First-principles data

Calculations on rhombohedral MoV2NbO6 (R3, #146) with r²SCAN+rVV10 yield a maximum atom-resolved spin moment of 1.892 μ_B.
Calculations on a S substitutional on C (next to 3 Ge and 1 Si) in triclinic GeSi3C (P1, #1) (1 in 6) with r2SCAN yield an electronic density of states near the Fermi level (within about 0.4 eV) of 0.132 states/eV per atom.
Calculations on a (010) film of FeSb2 (about 10 Å thick) with revPBE yield a work function φ of 4.50 eV.
With PBEsol, we obtain for a two-dimensional (2D) nanosheet of 1T-hafnium diselenide (1 layer) an electron affinity of 5.10 eV.
Calculations on tetragonal ordered Sr0.5Ca0.5Te (P4/mmm, #123) with LDA (remark: doubtful: it includes the strain energy of another functional's geometry) yield a ΔH_f of -1.69 eV/atom.
Calculations on a two-dimensional (2D) nanosheet of rhombohedral ordered ZrNCl0.5Br0.5 (R3m, #160) (1 layer) with r2SCAN (remark: doubtful) yield an electron affinity of 4.82 eV.
Calculations on a neutral Br vacancy in rock-salt AgBr (Fm-3m) (32-atom cell, Ag-rich) with LDA (remark: doubtful: it includes the strain energy of another functional's geometry) yield an E_f of 0.81 eV.
Calculations on the (100) surface plane of tetragonal BeLiAs (P4/nmm, #129) (9.4 Å film) with HSE06@PBE yield a calculated minimum direct energy gap of 2.043 eV.
Calculations on tetragonal Al2RhRu (P4/mmm, #123) with r2SCAN yield a G_H of 129.6 GPa, a Hill-averaged Young's modulus of 324.7 GPa, a ΔE_mix vs. Pm-3m RhAl and Pm-3m RuAl of -48.95 meV/atom, a Hill-averaged Poisson ratio of 0.253, a polycrystalline P-wave velocity of 6.948 km s⁻¹ and a transverse acoustic velocity v_T in polycrystalline form of 3.995 km s⁻¹.
Experimentally, ZrO2 (tetragonal, P42/nmc) has a smallest direct gap of 5.87 eV (film, nanostructure, 5 nm layers in Al2O3 nanolaminate, Al2O3 absorption subtracted, optical transmission and reflection). With PBEsol, we obtain for the (100) surface plane of tetragonal zirconia (P42/nmc, #137) (10.9 Å film) (remark: doubtful: the cells may differ in a second way, such as a distortion that only some of them made, so their differences needn't come from the stated change) a calculated minimum direct energy gap of 3.566 eV.
With PBEsol, we obtain for the (11-20) surface plane of trigonal Sn2CuCo (P-3m1, #164) (8.0 Å film) a calculated band gap of 0.00 eV.
With HSE06@PBE, we obtain for the (001) surface of PbF2 (P41212) (6.0 Å film) an electron affinity of 1.67 eV.
With PBEsol, we obtain for the (11-20) surface plane of rhombohedral Cd4RbAs3 (R-3m, #166) (4.5 Å film) an ionization potential (IP) of 4.08 eV.
As measured, bulk Sc2O3 (Ia-3) has a band gap of 6.3 eV. Calculations on the (0001) surface of Sc2O3 (P-3m1) (16.7 Å film) with PBEsol yield a calculated band gap of 3.70 eV.
In experiments on AlAs (zincblende, F-43m), the electron affinity is 3.5 eV (298 K). Calculations on the (11-20) surface plane of wurtzite aluminum arsenide (P63mc, #186) (4.0 Å film) with PBE yield an electron affinity of 3.68 eV.
Calculations on the (0001) surface plane of hexagonal Nb3Te4 (P63/m, #176) (7.3 Å film) with PBE yield an electronic density of states near the Fermi level (within about 0.2 eV) of 0.704 states/eV per atom.
With LDA, we obtain for hexagonal VBiC2 (P63mc, #186) (remark: doubtful: it includes the strain energy of another functional's geometry) a ΔH_f of 1.08 eV/atom.
With LDA, we obtain for the (0001) surface plane of phenacite-type germanium nitride (7.7 Å film) an electron affinity of 5.33 eV.
With PBE, we obtain for tetragonal FeMnNi2 (P4/mmm, #123) (remark: doubtful) an electronic density of states near the Fermi level (within about 0.2 eV) of 0.756 states/eV per atom, an average electron speed at the Fermi level of 3.437 10⁵ m/s and a spin polarization around the Fermi energy of -41.64 %.
With LDA+SOC, we obtain for the (100) surface plane of ThCr2Si2-type Pd2BaAs2 (8.9 Å film) an electronic density of states near the Fermi level (within about 0.2 eV) of 0.411 states/eV per atom.
Calculations on Pb2WO5 (C2/m) with SevenNet-0 (machine-learned potential) yield a mean atomic volume of 19.0 Å3/atom.
Calculations on an O substitutional on N in rock-salt titanium nitride (1 in 16) with PBEsol yield a substitution energy E_sub of -1.57 eV.
As measured, Ni (Fm-3m) has an ordered moment of 0.6 μB (for Ni, reduced to saturation at 0 K). Calculations on cubic nickel (Fm-3m, #225) with PBE yield an electronic density of states near the Fermi level (within about 0.4 eV) of 1.451 states/eV per atom, a spin polarization around the Fermi energy of -64.31 % and a maximum atom-resolved spin moment of 0.659 μ_B.
With PBE, we obtain for the (010) surface plane of orthorhombic ordered Sn0.5Ge0.5N (Ima2, #46) (3.8 Å film) an ionization potential (IP) of 4.90 eV.
With PBE, we obtain for the (110) surface plane of orthorhombic TaHfSi (Fmmm, #69) (4.5 Å film) a specific surface energy of 2.19 J m-2.
With r2SCAN, we obtain for trigonal Sn6AgCuAu4 (P3m1, #156) an electronic density of states near the Fermi level (within about 0.4 eV) of 0.330 states/eV per atom and a ΔE_mix vs. P-6m2 Au2CuSn3 and P-6m2 Au2AgSn3 of -0.183 meV/atom.
With PET-OMat-S (machine-learned potential), we obtain for rhombohedral ordered In0.4Ga0.4Al0.2P (R3m, #160) an incompressibility of 68 GPa.
With LDA, we obtain for the (001) surface plane of orthorhombic VTa2 (Fmmm, #69) (19.9 Å film) (remark: doubtful: it includes the strain energy of another functional's geometry) a specific surface energy of 2.73 J m-2.
When the (10-10) surface of ZnO (P63mc) is measured, the electron affinity is 4.6 eV ((10-10) face). Calculations on the (10-10) surface plane of wurtzite zinc oxide (P63mc, #186) (5.7 Å film) with HSE06@PBE yield an electron affinity of 4.42 eV.
Calculations on an Al substitutional on Sn in rhombohedral ordered Ge1.5Sn1.5N4 (R-3m, #166) (1 in 6) with LDA (remark: doubtful: it includes the strain energy of another functional's geometry) yield a substitution energy E_sub of -2.12 eV.
Calculations on orthorhombic MoW2Si6 (C222, #21) with PBE yield a mean atomic volume of 13.6 Å3/atom.
With MS2, we obtain for GeSb2Se2Te2 (R3m) a calculated band gap of 0.37 eV.